Compound  Symmetry  System  Theory  Bulk modulus [GPa]  experimental value
3R-CuAlO$_2$  -  -  r2SCAN  188  bulk modulus 200 GPa (high-pressure X-ray diffraction)
orthorhombic Eu$_2$TiN$_3$H  #71  -  r2SCAN  139  -
monoclinic MgWO$_4$  -  -  r2SCAN  150  bulk modulus 160 GPa (wolframite, powder, high-pressure x-ray diffraction)
monoclinic Y$_2$ThGeSe$_3$  #9  -  r2SCAN+rVV10  75  -
monoclinic vanadium rhenium boride VReB$_2$  #14  -  PBE  320  -
cubic MgZrF$_6$  -  -  PBE  73  -
FeAsTe  P21/c  -  r2SCAN  118  -
MoIr2Zn  P-6m2  no spin  PBE  241  -
cubic Mg-W-Rh compound MgWRh$_6$  #225  -  r2SCAN  256  -
BaIr4B4  P42/n  -  PBE  207  -
orthorhombic manganese oxide MnO$_2$  #62  -  r2SCAN+U  217  MnO2 (phase not stated): bulk modulus 340 GPa (polycrystal, adiabatic, Birch-Murnaghan fit, initial density 4.31 g/cm3, shock-wave Hugoniot)
Cd3P2  Pn-3m  -  r2SCAN+rVV10  65  Cd3P2 (P42/nmc): bulk modulus 64.7 GPa (powder, 295 K, synchrotron X-ray diffraction in a diamond-anvil cell)
tetragonal Ca-Cd-Bi compound CaCdBi$_2$  #139  -  r2SCAN  37  -
triclinic potassium chromium vanadium oxide KCrVO$_6$  #2  -  r2SCAN+rVV10  33  -
EuIrSi  I41md  -  r2SCAN  110  -
rhombohedral molybdenum rhenium carbide Mo$_3$Re$_2$C$_4$  #160  -  r2SCAN  377  -
monoclinic LiAlSi$_2$O$_6$  #15  no spin  r2SCAN  147  LiAlSi2O6 (spodumene, C2/c): bulk modulus 123.5 GPa (single crystal, 298 K, adiabatic)
Li2O  Fm-3m  -  PBE  79  bulk modulus 75 GPa (antifluorite (alpha), powder XRD under pressure)
Ni2B  I4/mcm  -  r2SCAN  277  bulk modulus 236.8 GPa (powder, high-pressure X-ray diffraction)
hexagonal nickel palladium silicide NiPdSi  #189  -  r2SCAN  205  -
tetragonal potassium lithium telluride KLi$_3$Te$_2$  #129  -  r2SCAN  24  -
LaRh4As3  P4/mmm  -  r2SCAN  129  -
CsZn₄As₃  P4/mmm, No. 123  -  r2SCAN  38  -
rhombohedral samarium scandium phosphide SmScP$_2$  #166  -  r2SCAN  93  -